DFT results

Compound	Space group	Case	measured	Method	Result
CdSnO₃ (cadmium tin oxide)	R32, no. 155	-	-	DFT-PBEsol	a-axis lattice constant 5.567 angstrom; length of lattice vector c 14.39 angstrom
Sn₂CGe	Cm, no. 8	substitutional B impurity at the Sn site (B_Sn) (next to 1 C), 1 out of 18	-	DFT-PBE	a-axis lattice constant 12.92 angstrom; b-axis lattice constant 3.859 angstrom; length of lattice vector c 11.43 angstrom; mean distance between the dopant and the closest atom 1.562 angstrom; lattice volume change on a per-atom basis -3.974 %
LiAsSe₂	C2/m, no. 12	-	-	DFT-PBEsol	a-axis lattice constant 7.631 angstrom; b-axis lattice constant 7.677 angstrom; length of lattice vector c 5.594 angstrom
hexagonal-diamond Ge	P6₃/mmc, no. 194	-	Ge (P63/mmc): a = 3.986, c = 6.577 Å (nanostructure, synchrotron X-ray diffraction)	DFT-PBEsol	a-axis lattice constant 4.006 angstrom; length of lattice vector c 6.604 angstrom
HfSTe	P3m1, no. 156	substitutional As impurity at the S site (As_S), 1 out of 9	-	r2SCAN+D3(BJ)	a-axis lattice constant 3.772 angstrom; length of lattice vector c 6.418 angstrom; ⟨d⟩ from the doped site to its 3 NNs 2.598 angstrom; lattice volume change on a per-atom basis -0.041 %
Ta₃Mo₂CrN₆ (tantalum molybdenum chromium nitride)	P3m1, no. 156	substitutional O impurity at the N site (O_N) (site 6 of 6), dopant: O, 5.56%	-	DFT-PBEsol	a-axis lattice constant 2.849 angstrom; length of lattice vector c 16.96 angstrom; ⟨d⟩ from the doped site to its 6 NNs 2.240 angstrom; lattice volume change on a per-atom basis 0.149 %
FeCaP₂O₇	P-1, no. 2	substitutional As impurity at the P site (As_P) (site 1 of 2), 1 out of 8	-	DFT-PBEsol	a-axis lattice constant 6.466 angstrom; b-axis lattice constant 6.504 angstrom; length of lattice vector c 6.600 angstrom; ⟨d⟩ from the doped site to its 4 NNs 1.701 angstrom; lattice volume change on a per-atom basis 1.185 %
TaW₂MoSe₈ (tantalum tungsten molybdenum selenide)	P3m1, no. 156	substitutional Bi impurity at the W site (Bi_W) (site 2 of 2), dopant: Bi, 25%	-	PBE+D3(BJ)	a-axis lattice constant 3.347 angstrom; length of lattice vector c 25.85 angstrom; ⟨d⟩ from the doped site to its 6 NNs 2.922 angstrom; lattice volume change on a per-atom basis 3.501 %
zincblende CdTe	F-43m, no. 216	substitutional Cu impurity at the Cd site (Cu_Cd), 1 out of 16	-	DFT-PBEsol	a-axis lattice constant 6.446 angstrom; ⟨d⟩ from the doped site to its 4 NNs 2.562 angstrom; lattice volume change on a per-atom basis -2.310 %
Fe₂CoPt₂Ni₃ intermetallic	C2/m, no. 12	substitutional Zn impurity at the Fe site (Zn_Fe) (site 1 of 2), dopant: Zn, 12.5%	-	DFT-PBE	a-axis lattice constant 8.989 angstrom; b-axis lattice constant 5.290 angstrom; length of lattice vector c 5.184 angstrom; ⟨d⟩ from the doped site to its 12 NNs 2.646 angstrom; lattice volume change on a per-atom basis 0.410 %
Ba₂LaCu₃O₆ (barium lanthanum copper oxide)	P4/mmm, no. 123	-	-	DFT-PBEsol	a-axis lattice constant 3.893 angstrom; length of lattice vector c 11.96 angstrom
zinc-blende GaAs	F-43m	-	a = 5.646 Å (zincblende, 298 K), density = 5.316 g/cm³ (zincblende, 300 K)	DFT-PBE	a-axis lattice constant 5.748 angstrom; theoretical density 5.060 g/cm^3; average distance from each atom to its closest neighbor 2.489 angstrom; avg. distance from Ga to its 4 NNs 2.489 angstrom
Pb2PF	R-3m	-	-	DFT-PBE	a-axis lattice constant 4.162 angstrom; length of lattice vector c 18.77 angstrom; theoretical density 8.216 g/cm^3; average distance from each atom to its closest neighbor 2.858 angstrom; shortest interatomic distance d_min 2.848 angstrom
NbSiC₂	P3m1, no. 156	substitutional Ga impurity at the Si site (Ga_Si) (site 2 of 2), dopant: Ga, 25%	-	DFT (LDA)	a-axis lattice constant 3.211 angstrom
Zn2SSe	R3m	-	-	DFT-PBE	a-axis lattice constant 3.948 angstrom; length of lattice vector c 19.36 angstrom
BiScO₂Te	I4mm, no. 107	substitutional Ge impurity at the Bi site (Ge_Bi), 1 out of 5	-	DFT-PBE	a-axis lattice constant 3.823 angstrom; length of lattice vector c 12.74 angstrom; ⟨d⟩ from the doped site to its 4 NNs 2.125 angstrom; lattice volume change on a per-atom basis -0.272 %
CaCl2-type TiO2	Pnnm	V substituting for Ti, under -1.2% of biaxial strain in the (100) plane, 1 in 8	-	DFT-PBEsol	a-axis lattice constant 4.539 angstrom; b-axis lattice constant 4.641 angstrom; length of lattice vector c 2.907 angstrom; ⟨d⟩ from the doped site to its 6 NNs 1.913 angstrom; lattice volume change on a per-atom basis -0.493 %
Li₂CuGe (lithium copper germanide)	F-43m, no. 216	-	-	DFT-PBE	a-axis lattice constant 5.963 angstrom; theoretical density 4.702 g/cm^3; average distance from each atom to its closest neighbor 2.582 angstrom; shortest interatomic distance d_min 2.582 angstrom
SiGe	Pm, no. 6	substitutional P impurity at the Si site (P_Si) (site 4 of 4), 1 out of 16	-	DFT-PBE	a-axis lattice constant 6.828 angstrom; b-axis lattice constant 4.001 angstrom; length of lattice vector c 6.836 angstrom; ⟨d⟩ from the doped site to its 4 NNs 2.413 angstrom; lattice volume change on a per-atom basis -0.213 %
Hg₂SeTe	R3m, no. 160	-	-	DFT-PBEsol	a-axis lattice constant 4.478 angstrom; length of lattice vector c 21.92 angstrom; theoretical density 7.952 g/cm^3; average distance from each atom to its closest neighbor 2.700 angstrom; shortest interatomic distance d_min 2.654 angstrom
HfZrTa2Se8	P2/m	As substituting for Se (next to 2 Hf and 1 Ta), 6.25% As	-	r2SCAN+D3(BJ)	a-axis lattice constant 6.298 angstrom; b-axis lattice constant 3.613 angstrom; length of lattice vector c 12.37 angstrom; ⟨d⟩ from the doped site to its 3 NNs 2.602 angstrom; lattice volume change on a per-atom basis -0.074 %
Mg₆SiSn₂	Immm, no. 71	-	-	DFT-PBEsol	a-axis lattice constant 4.675 angstrom; b-axis lattice constant 6.608 angstrom; length of lattice vector c 13.98 angstrom; theoretical density 3.163 g/cm^3; average distance from each atom to its closest neighbor 2.796 angstrom; shortest interatomic distance d_min 2.752 angstrom
TiNiSi₄ (titanium nickel silicide)	R-3m, no. 166	-	-	DFT-PBEsol	a-axis lattice constant 3.642 angstrom; length of lattice vector c 22.65 angstrom
B20 CoSi	P213	Ni substituting for Co, 1 in 16	-	DFT-PBEsol	a-axis lattice constant 4.402 angstrom; ⟨d⟩ from the doped site to its 13 NNs 2.526 angstrom; lattice volume change on a per-atom basis 0.223 %